{"formula": "half-Heusler ScPdSb", "sg": "No. 216", "experiment": "band gap = 0.23 eV", "xc": "GLLB-SC", "calculated band gap [eV]": 0.2}
{"formula": "BaCd2P2", "sg": "P-3m1", "experiment": "a = 4.402 Å (powder, Guinier X-ray diffraction)", "xc": "GGA-PBEsol", "density [g/cm³]": 5.689, "mean distance to the nearest neighbour [Å]": 2.756, "lattice constant a [Å]": 4.375, "lattice constant c [Å]": 7.470, "mean distance from the Ba site to its 6 nearest neighbours [Å]": 3.207}
{"formula": "rutile magnesium fluoride", "sg": "No. 136", "case": "at 9 GPa", "experiment": "MgF2 (P42/mnm) at ambient pressure: band gap = 12.0 eV", "xc": "HSE", "calculated smallest direct gap [eV]": 9.959}
{"formula": "CdHgS2", "sg": "P3m1", "xc": "PET-OMAD-S (machine-learned potential)", "shear modulus (Hill average) [GPa]": 14.79, "Young's modulus (Hill average) [GPa]": 40.97, "elastic constant C11 [GPa]": 80.61, "elastic constant C12 [GPa]": 53.37, "elastic constant C13 [GPa]": 43.24, "elastic constant C33 [GPa]": 92.94}
{"formula": "rocksaline MgMoN₂", "experiment": "volume = 9.68 Å³/atom (298 K, diffraction)", "xc": "GGA-PBEsol", "volume [Å³ per atom]": 10}
{"formula": "vanadium diboride", "sg": "No. 191", "case": "on the lattice of TaB2", "xc": "LAK", "density of states within about 0.2 eV of the Fermi level [states/eV per atom]": 0.529, "mean Fermi velocity [10⁵ m/s]": 4.074}
{"formula": "LiCoSe₂", "sg": "No. 166", "xc": "GGA-PBEsol", "bulk modulus [GPa]": 63}
{"formula": "zincblende gallium arsenide", "experiment": "a = 5.654 Å (zinc blende, 300 K), density = 5.32 g/cm³ (zincblende, 300 K)", "xc": "GGA-PBEsol", "lattice constant a [Å]": 5.690, "density [g/cm³]": 5.216, "mean distance to the nearest neighbour [Å]": 2.464, "shortest distance from As to its first shell of neighbours [Å]": 2.464, "longest distance from As to its first shell of neighbours [Å]": 2.464}
{"formula": "TiMo₂", "sg": "No. 139", "xc": "GGA-PBE", "bulk modulus [GPa]": 194}
{"formula": "α-scandium", "case": "-4.5% uniaxial strain along [0001]", "experiment": "unstrained Sc (hexagonal close packed, P63/mmc): resistivity = 61 μΩ cm (293 K)", "xc": "GGA-PBEsol", "phonon-limited resistivity at 300 K [μΩ cm]": 34}
{"formula": "NaCl-type scandium monosulfide", "case": "+3% biaxial strain in the (111) plane, other dimensions held", "xc": "GGA-PBE", "resistivity times mean free path, ρλ (in the basal plane) [10⁻¹⁶ Ω m²]": 9.030, "resistivity times mean free path, ρλ (along c) [10⁻¹⁶ Ω m²]": 8.991}
{"formula": "barium disilicide", "sg": "No. 166", "experiment": "BaSi2 (orthorhombic, BaSi2 type, Pnma): band gap = 1.3 eV (300 K, indirect; one of two listed values)", "xc": "GGA-PBE", "calculated band gap [eV]": 0.0}